Simulation summary

HSE06 gives monoclinic RbCsAt2O6 (#6) a calculated direct gap Eg^dir of 2.80 eV, a calculated energy gap including spin-orbit interaction of 1.81 eV and a calculated Eg^dir (with SOC) of 1.81 eV.
HSE06 predicts that NaRuO3 (R-3) has a calculated direct gap Eg^dir of 2.34 eV.
HSE06 predicts that orthorhombic Fe4Te3Se (#44) has a calculated direct gap Eg^dir of 0.91 eV.
HSE06 predicts that monoclinic UKCsS3 (#15) has a calculated direct gap Eg^dir of 2.56 eV.
HSE06 predicts that monoclinic InCeNa2Te4 (#10) has a calculated direct gap Eg^dir of 0.64 eV.
r2SCAN+U predicts that triclinic Sn2CeCsBr8 (#2) has a calculated direct gap Eg^dir of 2.08 eV and a calculated energy gap including spin-orbit interaction of 2.01 eV.
HSE06 gives monoclinic Ho2PmRb3Se6 (#12) (remark: 4f levels left out) a calculated direct gap Eg^dir of 3.19 eV.
HSE06 predicts that monoclinic C19H13IN2O2 (#4) has a calculated direct gap Eg^dir of 3.46 eV, a calculated energy gap including spin-orbit interaction of 3.43 eV and a calculated Eg^dir (with SOC) of 3.43 eV.
HSE06 gives orthorhombic CaSr5As4 (#71) a calculated direct gap Eg^dir of 0.14 eV, a calculated energy gap including spin-orbit interaction of 0.13 eV and a calculated Eg^dir (with SOC) of 0.13 eV.
HSE06 gives orthorhombic CuNdSrSe3 (#63) (remark: 4f levels left out) a calculated direct gap Eg^dir of 2.04 eV.
r2SCAN+U gives monoclinic TiGa2F8 (#12) a calculated direct gap Eg^dir of 2.35 eV.
HSE06 predicts that Ce4Y2O11 (P-4m2) has a calculated direct gap Eg^dir of 3.50 eV and a calculated energy gap including spin-orbit interaction of 3.42 eV.
HSE06 gives triclinic Si3CCl8 (#2) a calculated direct gap Eg^dir of 5.88 eV and a calculated energy gap including spin-orbit interaction of 5.81 eV.
HSE06 gives tetragonal TlCs4F5 (#79) a calculated direct gap Eg^dir of 5.99 eV, a calculated energy gap including spin-orbit interaction of 5.55 eV and a calculated Eg^dir (with SOC) of 5.62 eV.
In experiments on RbEuAsS3 (P21/c), the band gap is 2.0 eV. r2SCAN+rVV10 gives RbEuAsS3 (P21/c) a calculated direct gap Eg^dir of 0.47 eV.
r2SCAN+rVV10 gives BaCaS2 (R-3m) a calculated direct gap Eg^dir of 2.86 eV.